BaSnS2 (P21/c): theory against experiment

### Debye temperature
| source | value | notes |
|---|---|---|
| lab | 198 K | monoclinic, powder, calorimetric, heat capacity |
| r2SCAN+rVV10 | 209 K | calculated |